Calculations on orthorhombic Mg2HfZr3In2 (space group Fmmm) with hybrid DFT (HSE06) yield a formation energy of -0.2 eV per atom.

With SevenNet-l3i5 (machine-learned potential), we obtain for triclinic Co3NiPt4 (space group P1) a formation energy of -0.1 eV per atom.

Calculations on orthorhombic HfZrBi (space group Pnma) with r2SCAN+SOC (remark: doubtful: it includes the strain energy of another functional's geometry) yield a formation energy of -0.3 eV per atom.

Calculations on orthorhombic MgInBi (space group Pnma) with hybrid DFT (HSE06) (remark: doubtful: it includes the strain energy of another functional's geometry) yield a formation energy of -0.2 eV per atom.

With rVV10, we obtain for orthorhombic TaMoS4 (space group Pmma) a formation energy of -1.1 eV per atom.

With DFT (PBEsol), we obtain for tetragonal MgCu2SiS4 (space group I-42m) a formation energy of -0.8 eV per atom.

With hybrid DFT (HSE06), we obtain for hexagonal NiPdSi (space group P-62m) a formation energy of -0.6 eV per atom.

With PET-OMat-S (machine-learned potential), we obtain for BaTiSe3 (space group P3m1) a formation energy of -1.2 eV per atom.

With PET-OMat-S (machine-learned potential), we obtain for cubic MgHfNiZn (space group F-43m) a formation energy of -0.3 eV per atom.

Calculations on Cs4IrS4 (space group C2/m) with DFT (r2SCAN) (remark: not the ground state) yield a formation energy of -1.0 eV per atom.

Calculations on cubic MgLa2Al (space group Fm-3m) with hybrid DFT (HSE06) (remark: doubtful: it includes the strain energy of another functional's geometry) yield a formation energy of -0.3 eV per atom.

Calculations on tetragonal BaBiS2F (space group P4/nmm) with hybrid DFT (HSE06) yield a formation energy of -1.9 eV per atom.

With r2SCAN+D4, we obtain for ZnTe (space group F-43m) a formation energy of -0.6 eV per atom. In experiments on it, the formation enthalpy is -0.618 eV per atom (at 298 K).

With DFT (PBEsol), we obtain for trigonal Ru5Rh3Pt2 (space group P3m1) a formation energy of 0.0 eV per atom.

With SevenNet-0 (machine-learned potential), we obtain for Cu4InGaAl2S8 (space group Amm2) a formation energy of -0.7 eV per atom.

Calculations on an atomically thin sheet of monoclinic SnGeO3 (space group P2_1/c) (1L) with DFT (r2SCAN) (remark: doubtful: it includes the strain energy of another functional's geometry) yield a formation energy of -1.6 eV per atom.

With hybrid DFT (HSE06), we obtain for cubic In6AlGaPtO8 (space group F-43m) a formation energy of -1.7 eV per atom.

With PET-OMat-S (machine-learned potential), we obtain for Zr3MoAl2N2 (space group P3m1) a formation energy of -0.9 eV per atom.

Calculations on monoclinic Fe2Co2Ni5Au3 (space group Cm) with MACE-MPA-0 (machine-learned potential) yield a formation energy of 0.1 eV per atom.

With PET-OMAD-S (machine-learned potential), we obtain for hexagonal Hf6HgBiPb (space group P-6) a formation energy of -0.1 eV per atom.

With r2SCAN+SOC, we obtain for HgZn4SeTe4 (space group R3m) (remark: doubtful: it includes the strain energy of another functional's geometry) a formation energy of -0.5 eV per atom.

With DFT (PBEsol), we obtain for tetragonal Ti4CrPd3 (space group P4/mmm) a formation energy of -0.4 eV per atom.

With DFT (r2SCAN), we obtain for Eu2Zn4SiGe3 (space group Amm2) (remark: doubtful: it includes the strain energy of another functional's geometry) a formation energy of -0.4 eV per atom.

Calculations on tetragonal HfTiZnGa (space group I-4m2) with DFT (LDA) (remark: doubtful: it includes the strain energy of another functional's geometry) yield a formation energy of -0.4 eV per atom.